Ba2SrWO6 in C2/m, +0.75% biaxial strain in the (010) plane by r²SCAN -> V/N 16.1 Å³/atom
RhPdAs in P-62m, +2% uniaxial strain along [0001] by PET-OMAD-S (machine-learned potential) -> V/N 14.7 Å³/atom
C51H33Cl3O4S4 in #1 by HSE06+D3 -> V/N 10.9 Å³/atom; vs measured: volume = 11.00 Å³/atom (150 K, diffraction)
Na2TlNbO4 in I-42m by MS-PBEl -> V/N 17.5 Å³/atom
Ga2Y in #141 by GAM -> V/N 21.4 Å³/atom; vs measured: Ga2Y (P6/mmm): volume = 21.10 Å³/atom (diffraction)
AlCoIrMn in #129, under uniaxial strain of +2.4% in the [001] direction by rVV10 -> V/N 13.2 Å³/atom
IrAuCd2In2 in P4/mmm by r²SCAN -> V/N 22.3 Å³/atom
Al3Mo4 in #69 by PBEsol -> V/N 15.0 Å³/atom
Hf2Lu2O7 in #12 by MACE-MPA-0 (machine-learned potential) -> V/N 15.8 Å³/atom
Sn4Cd2La3 in #12 by r²SCAN -> V/N 29.3 Å³/atom
tr3-CaSi2 by MACE-MPA-0 (machine-learned potential) -> V/N 22.0 Å³/atom; vs measured: CaSi2 (P-3m1): volume = 22.25 Å³/atom (diffraction)
Ni7Pt5 in #3 by MACE-MPA-0 (machine-learned potential) -> V/N 13.1 Å³/atom
NaPbMnH6 in F-43m by WC -> V/N 10.4 Å³/atom
LuCl3 in Pmmn by HSE06+D3 -> V/N 28.4 Å³/atom
CoPt7 in #139 by MEAM (force field) (remark: not the ground state) -> V/N 14.7 Å³/atom
PdHf2C in #63 by r²SCAN -> V/N 15.5 Å³/atom